crystal, symmetry, case, experiment, method, remark, result
ScLiGa₂, R-3m, -, -, PET-MAD-S 1.6 (machine-learned potential), -, "elastic stiffness constant C44 51.56 GPa; Poisson's ratio (Hill) 0.199; speed of sound (longitudinal, polycrystalline) 5.304 km/s; polycrystalline transverse sound velocity 3.250 km/s; Debye temperature from elastic constants 410.7 K"
Al₂Ga₂PAsSb₂, Amm2, -, -, PBEsol, -, V/N 25.0 Å³ per atom
K₃AgO₂, Ibam, -, K3AgO2 (P212121): volume 21.24 Å³/atom (diffraction), r2SCAN, -, V/N 20.4 Å³ per atom
thallium bismuth disulfide, R-3m, external pressure of 1 GPa, -, r2SCAN, without LO-TO splitting, highest phonon wavenumber at q = 0 (without LO–TO splitting) 247 1/cm
ScInS₃, P2₁/m, +0.75% uniaxial strain parallel to [010], -, rVV10, -, computed direct band gap 1.532 eV
LiRh₂Ga, Fm-3m, -, -, GAM, without LO-TO splitting, highest phonon wavenumber at q = 0 (without LO–TO splitting) 456 1/cm
KAgAsCl6, C2, -, -, PET-MAD-S 1.6 (machine-learned potential), -, minimum optical phonon frequency ω_min at the Γ point (imaginary modes negative) 29.99 1/cm
HgGa₂PbCl₄, C2/m, -, -, PBEsol, -, bulk elastic modulus 22 GPa
LaNiAs, I4₁md, -, -, MACE-MPA-0 (machine-learned potential), -, V/N 20.7 Å³ per atom
As2O2Se, I4/mmm, -, -, PBEsol, -, density of electronic states g(E) within roughly 0.2 eV on either side of the Fermi level 0.066 states/eV per atom
TaWSe₂Te₂, P-6m2, -, -, r2SCAN+rVV10, without LO-TO splitting, highest phonon wavenumber at q = 0 (without LO–TO splitting) 285 1/cm
cubic antiperovskite Mg₃NSb, -, -, -, HSE06, -, lattice parameter a 4.337 angstrom; density ρ 4.247 g/cc; average nearest-neighbor distance ⟨dNN⟩ 2.348 angstrom
lithium azide, C2/m, -, -, G0W0+BSE, -, binding energy E_bind of the lowest momentum-direct exciton 2.950 eV; EX (lowest bright state) 6.812 eV; refractive index at 589 nm including excitonic effects 1.732
Zn₂Cd₄SeTe₅, P3m1, +1.5% biaxial strain parallel to (0001), -, BEEF-vdW, -, computed direct band gap 0.395 eV
dialuminum triselenide, Cc, -1% biaxial strain parallel to (001), "unstrained Al2Se3 (α, monoclinic, Cc): band gap 3.1 eV", HSE06, -, computed direct band gap 2.936 eV; strain energy Es 1.000 meV/atom; mean in-plane stress σ∥ (positive = tensile) -0.651 GPa
Sc₄LaBi₃O₁₂, P1, -, -, PBEsol, -, static dielectric constant 38.6
Ti₆Al₃C₂N, Cm, -1.2% biaxial strain parallel to (010), -, PBEsol, -, V/N 13.1 Å³ per atom
Ti3Co2In3, P-62m, -, -, HSE06, -, E_form -0.16 eV/atom
HfNb₂Mn₃, P4/mmm, -, -, r2SCAN, -, density ρ 10.02 g/cc; average nearest-neighbor distance ⟨dNN⟩ 2.643 angstrom; lattice parameter a 3.077 angstrom; c 9.265 angstrom; mean distance d_avg of the 8 nearest atoms from the Hf site 2.728 angstrom
molybdenum tetraboride, P6₃/mmc, -, density 6.176 g/cm³, r2SCAN, -, density ρ 5.619 g/cc; average nearest-neighbor distance ⟨dNN⟩ 1.820 angstrom; lattice parameter a 2.945 angstrom; c 10.95 angstrom; mean distance d_avg of the 8 nearest atoms from the Mo site 2.271 angstrom
Ca6Bi3IBr2, C2/m, -, -, PBEsol, without LO-TO splitting, highest phonon wavenumber at q = 0 (without LO–TO splitting) 198 1/cm
MgHg₄O₅, I4/m, -, -, SevenNet-l3i5 (machine-learned potential), -, minimum optical phonon frequency ω_min at the Γ point (imaginary modes negative) 49.83 1/cm
RbK2LaBr6, R3, +1% biaxial strain in the (0001) plane, -, r2SCAN, -, V/N 42.0 Å³ per atom
Sr2Mg5Ga3, Amm2, -, -, r2SCAN, -, E_form -0.27 eV/atom